beta-tin [I41/amd] (P = 8 GPa) was studied in r2SCAN, where its density of states within about 0.2 eV of the Fermi level equals 0.390 states/eV per atom, its mean Fermi velocity equals 14.21 10⁵ m/s, its Drude plasma energy (mean over directions) equals 9.601 eV, its Drude plasma energy (in the basal plane) equals 9.762 eV, its Drude plasma energy (along c) equals 9.270 eV and its resistivity times mean free path, ρλ (mean over directions) equals 8.262 10⁻¹⁶ Ω m².
Within r2SCAN, TaNbN2 [P-3m1] is found to have a bulk modulus of 346 GPa.
In the lab, BN (hexagonal (layered), P63/mmc) shows a smallest direct gap of 6.42 eV (film, 300 K, photocurrent excitation spectroscopy). cubic boron nitride (P = 2 GPa) was studied in LDA, where its computed smallest direct gap equals 8.748 eV.
AuAg2Sn [P-6m2] was studied in r2SCAN+SOC, where its density of states within about 0.2 eV of the Fermi level equals 0.282 states/eV per atom and its mean Fermi velocity equals 11.71 10⁵ m/s.